Computed values

We ran PBEsol, at 300 K with vibrations, on the crystal relaxed again in that on MnP-type NiSi (Pnma) and found that its mean atomic volume is 11.9 A^3/atom. Experimentally, it has a volume of 12.09 Å³/atom (diffraction).